Calculated properties

Crystal & Symmetry & System & Method & Remark & Result & measured \\
\hline
rhombohedral PbSi5N8 & R-3m & +1.5% biaxial strain in the (0001) plane & PBEsol & - & strain energy per atom 7.931 meV per atom; half-trace of the in-plane stress tensor (compression negative) 8.813 GPa & - \\
trigonal WMo2 & P-3m1 & -1.2% uniaxial strain along [0001] & PBE & - & DOS within ~0.2 eV of E_F 0.556 states/eV per atom; Fermi-surface average of v_F 7.580 10⁵ m/s & - \\
orthorhombic Ta2GaAl & Cmmm & - & PBE & - & formation energy -0.17 eV/atom & - \\
orthorhombic CoAl2 & Cmmm & at 10 GPa & LDA & - & unit cell dimension a 4.030 Å; unit-cell parameter b 11.98 Å; c 2.875 Å; density 5.403 g/cm³; mean nearest-neighbour distance 2.409 Å; shortest Co nearest-neighbour distance 2.392 Å & - \\
Ca2PCl & P3m1 & - & PET-MAD-S 1.6 (machine-learned potential) & - & shear modulus (VRH average) 9.56 GPa; Young's modulus (Voigt–Reuss–Hill average) 26.52 GPa; second-order elastic constant C11 68.71 GPa; second-order elastic constant C12 23.14 GPa; second-order elastic constant C13 24.42 GPa; second-order elastic constant C33 72.98 GPa & - \\
CrTi4NbN6 & P-3m1 & - & PET-OMat-S (machine-learned potential) & - & volume 9.7 A^3/atom & - \\
KBe2BO3F2 & R32 & at 10 GPa & HSE06@PBE & - & computed smallest direct gap 10.22 eV & KBe2BO3F2 (R32) at ambient pressure: optical gap 8.43 eV (UV absorption edge) \\
Y2ScAlO6 & P4/mmm & - & PBE & - & electron effective mass 0.49 mₑ & - \\
β-Ni3Sb & Fm-3m & - & LAK & - & computed bandgap energy 0.00 eV & - \\
rhombohedral YGa3O6 & R3 & - & PBE & - & formation energy -2.18 eV/atom & - \\
rhombohedral TaRu6N7 & R-3 & - & optB88-vdW & doubtful: it includes the strain energy of another functional's geometry & formation energy 0.08 eV/atom & - \\
rhombohedral BST50 & R3m & -2% biaxial strain in the (0001) plane & PBE & - & unit cell dimension a 5.545 Å; c 14.07 Å; density 5.542 g/cm³; mean nearest-neighbour distance 2.053 Å; shortest Ti nearest-neighbour distance 1.882 Å; longest Ti–X distance (X = first-shell neighbor) 1.884 Å & - \\
cubic Mn3AlC & Pm-3m & at 5 GPa & PBEsol & - & DOS within ~0.2 eV of E_F 0.731 states/eV per atom; spin polarization P close to the Fermi level -39.27 %; highest spin moment of any atom 1.218 μB & Mn3AlC (perovskite type, Pm-3m) at ambient pressure: ordered moment 1.25 μB (for Mn) \\
NbWS4 & P-6m2 & +3% biaxial strain in the (0001) plane & PBE+D3(BJ) & - & DOS within ~0.2 eV of E_F 0.462 states/eV per atom; strain energy per atom 25.40 meV per atom; half-trace of the in-plane stress tensor (compression negative) 7.385 GPa & - \\
monoclinic In4Ga2P3As3 & Cm & -1% biaxial strain in the (001) plane & PET-MAD-S 1.6 (machine-learned potential) & - & strain energy per atom 2.043 meV per atom; half-trace of the in-plane stress tensor (compression negative) -1.324 GPa & - \\
InAlAsSb & Pmm2 & +0.5% biaxial strain in the (001) plane & PBE & - & longest Al–X distance (X = first-shell neighbor) 2.678 Å; out-of-plane strain ε_⊥ for the (001) orientation -0.505 % & - \\
InAl3N4 & P3m1 & - & RPBE & doubtful: it includes the strain energy of another functional's geometry & formation energy -0.91 eV/atom & - \\
orthorhombic TiZr2Se6 & Immm & - & HSE06 & - & total magnetic moment per atom 0.11 Bohr magnetons per atom & - \\
Bi3AlO6 & Cm & - & HSE06@PBE & - & computed bandgap energy 2.37 eV & - \\
monoclinic ZrSnSe4 & P2/m & - & LDA & - & lowest q = 0 optical phonon frequency ν_opt (minus sign if imaginary) 37.16 cm-1 & - \\
orthorhombic ReMoO6 & Cmmm & +1.5% biaxial strain in the (100) plane, other dimensions held & r2SCAN & doubtful & DOS within ~0.4 eV of E_F 0.219 states/eV per atom & - \\
tetragonal magnesium hafnate & I4/mcm & - & mBJ & - & electron effective mass 0.44 mₑ & - \\
orthorhombic La3Ni3Zn & Cmcm & - & PBE & - & highest spin moment of any atom 0.000 μB & - \\
wurtzite InN & P63mc & +2% biaxial strain in the (0001) plane & GFN1-xTB (tight binding) & - & strain energy per atom 5.606 meV per atom; half-trace of the in-plane stress tensor (compression negative) 2.526 GPa & - \\